Q: What does hybrid DFT (HSE06) give for orthorhombic In3GaAl2As6 (C222, orthorhombic)?
A: The computed minimum vertical band gap is 1.196 eV.

Task: estimate the r2SCAN+rVV10 result for hexagonal GeSnSeTe (P63mc, hexagonal).
Answer: computed minimum vertical band gap 0.884 eV

Q: What does hybrid DFT (HSE06) give for rhombohedral NaLaIn2I6 (R3, rhombohedral) (ε_[0001] = -4.5%, uniaxial)?
A: The computed minimum vertical band gap is 3.643 eV, the hole conductivity effective mass (directional harmonic mean) is 1.434 m₀, the strain energy per atom is 2.396 meV per atom and the uniaxial tensile stress (negative in compression) is -0.352 GPa.

Task: estimate the rev-vdW-DF2 result for monoclinic platinum diselenide (P21/c, monoclinic).
Answer: computed minimum vertical band gap 0.843 eV

Q: What does DFT (LDA) give for C8H26Al2N4 (P-1) (at 1.5 GPa)?
A: The computed minimum vertical band gap is 3.578 eV.

Task: estimate the GAM result for tetragonal Ba4PbBr10 (I4/m, tetragonal).
Answer: computed minimum vertical band gap 3.510 eV

Task: estimate the MS2 result for rhombohedral YRhH6 (R-3m, rhombohedral) (ε_[0001] = -2%, uniaxial).
Answer: computed minimum vertical band gap 2.732 eV

Q: What does DFT (r2SCAN) give for Zr2N2O (C2/m) (+2% biaxial strain in the (100) plane)?
A: The computed minimum vertical band gap is 2.260 eV.

Q: What does hybrid DFT (HSE06) give for Al5N3PAs (Imm2) (-0.5% biaxial strain in the (010) plane)?
A: The computed minimum vertical band gap is 0.950 eV.

Task: estimate the DFT (r2SCAN) result for tetragonal SrCu2SiS4 (P-42c, tetragonal) (P = 1.5 GPa).
Answer: computed minimum vertical band gap 1.100 eV
In the lab, SrCu2SiS4 (P31) at ambient pressure shows a smallest direct gap of 3.4 eV (powder, diffuse reflectance).

Task: estimate the DFT-PBEsol result for CuNbO3 (C2/m) (+4.5% uniaxial strain along [100], other dimensions held).
Answer: computed minimum vertical band gap 1.076 eV
As measured, unstrained CuNbO3 (C2/m) has a smallest direct gap of 2.09 eV (powder, diffuse reflectance).

Task: estimate the HSE06+D3(BJ) result for SO3 (P21/c) (+3% biaxial strain in the (001) plane, other dimensions held).
Answer: computed minimum vertical band gap 7.464 eV and median photon energy of the optical transitions 13.08 eV

Task: estimate the hybrid DFT (HSE06) result for orthorhombic CsKMg2BiSb (Aem2, orthorhombic) (cell parameters taken from RbKMg2BiSb).
Answer: computed minimum vertical band gap 1.527 eV

Q: What does HSE12 give for cubic aluminum nitride (Fm-3m, cubic) (uniaxial ε_[110] = -3%, ε⊥ = 0)?
A: The computed minimum vertical band gap is 8.264 eV, the hole conductivity effective mass (directional harmonic mean) is 0.592 m₀, the strain energy per atom is 16.88 meV per atom and the uniaxial tensile stress (negative in compression) is -22.71 GPa.
When AlN (F-43m) is measured, the smallest direct gap is 5.93 eV (film, spectroscopic ellipsometry).

Task: estimate the DD-r2SCANH result for AgAlTe2 (I-42d) (at 3 GPa).
Answer: computed minimum vertical band gap 2.516 eV
In experiments on AgAlTe2 (chalcopyrite, I-42d) at ambient pressure, the band gap is 2.27 eV (direct).

Task: estimate the hybrid DFT (HSE06) result for monoclinic RbKCu4Cl4I2 (Pm, monoclinic).
Answer: computed minimum vertical band gap 3.457 eV